Calculated properties

Task: estimate the DFT-PBEsol result for AlGaIn₂O₆ [Cm, #8] ((001) in-plane biaxial strain of -2%).
Answer: cell volume per atom 11.3 Å³/atom

Experimentally, WN (P-6m2) has a volume of 10.23 Å³/atom (diffraction).
Task: estimate the optB86b-vdW result for WN [P6₃/mmc, #194].
Answer: cell volume per atom 10.1 Å³/atom